Simulation summary

Y$_{3}$CuSiS$_{7}$ [#173], As substituting for S (As$_{S}$) (site 2 of 3), on 1 of 14 sublattice sites by HSE06 -> calculated largest energy gap near the Fermi level 1.225 eV, calculated E$_{LUMO}$ − E$_{HOMO}$ 0.660 eV, M$_{tot}$ per cell 1 μB, maximum atom-resolved spin moment 0.289 μB
21R-SiC [R3m], Se substituting for Si (site 1 of 7), 3.57% Se by HSE06 (remark: doubtful) -> calculated largest energy gap near the Fermi level 1.235 eV; vs measured: undoped SiC (21R, R3m): band gap = 2.86 eV (exciton energy gap, at 4.2 or 6 K)
WCoCa₂O₆ [P2₁/c, monoclinic] by HSE06 -> calculated largest energy gap near the Fermi level 3.076 eV, calculated E$_{LUMO}$ − E$_{HOMO}$ 3.076 eV, maximum atom-resolved spin moment 2.696 μB
RbNaAgSb [#11], neutral Ag-on-Sb antisite defect (Ag$_{Sb}$), supercell size: 32 atoms by revPBE0 (remark: doubtful) -> calculated largest energy gap near the Fermi level 0.536 eV, M$_{tot}$ per cell 0.000 μB
ilmenite-type MgGeO$_{3}$, S substituting for O (S$_{O}$), 4.17% S doping by rev-vdW-DF2 -> calculated largest energy gap near the Fermi level 3.183 eV, calculated E$_{LUMO}$ − E$_{HOMO}$ 3.183 eV; vs measured: undoped MgGeO3 (Pbca): optical gap = 5.68 eV (polycrystal, 295 K, diffuse reflectance)
ordered Ga$_{0.25}$Al$_{0.75}$N [#115] by DD-PBE0 -> calculated largest energy gap near the Fermi level 4.961 eV, calculated E$_{LUMO}$ − E$_{HOMO}$ 4.961 eV; vs measured: Ga0.25Al0.75N (alloy, P63mc): band gap = 5.2 eV (film, doped, 295 K, photoluminescence)
BiGaO$_{3}$ [#148], N substituting for O (N$_{O}$), on 1 of 24 sublattice sites by vdW-DF2 (remark: doubtful: it relaxed to a cell whose proportions differ from the given one's by over 8%) -> calculated largest energy gap near the Fermi level 1.568 eV, calculated E$_{LUMO}$ − E$_{HOMO}$ 1.090 eV
Ba2LuSbO6 [Fm-3m] by PBEsol+D3(BJ) -> calculated largest energy gap near the Fermi level 3.530 eV, calculated E$_{LUMO}$ − E$_{HOMO}$ 3.530 eV
AlSCl [#11] by HSE06+D3(BJ) -> calculated largest energy gap near the Fermi level 4.954 eV, calculated E$_{LUMO}$ − E$_{HOMO}$ 4.954 eV
AgAlS$_{2}$ [#156], In substituting for Ag (In$_{Ag}$), on 1 of 9 sublattice sites by HSE06 -> calculated largest energy gap near the Fermi level 1.870 eV, calculated E$_{LUMO}$ − E$_{HOMO}$ 1.870 eV; vs measured: undoped AgAlS2 (chalcopyrite, I-42d): band gap = 3.13 eV
SrSnO$_{3}$ [#167], Si substituting for Sn (Si$_{Sn}$), on 1 of 8 sublattice sites by evGW0@r2SCAN -> calculated largest energy gap near the Fermi level 3.848 eV, calculated E$_{LUMO}$ − E$_{HOMO}$ 3.848 eV; vs measured: undoped SrSnO3 (Pnma): band gap = 3.9 eV (powder, 295 K, UV-Vis-NIR reflectance)
BaAl2O4 [P6322], Pb substituting for Al, 8.33% Pb by optPBE-vdW -> calculated largest energy gap near the Fermi level 2.554 eV, calculated E$_{LUMO}$ − E$_{HOMO}$ 0.327 eV; vs measured: undoped BaAl2O4 (P63): band gap = 5.8 eV (approximate)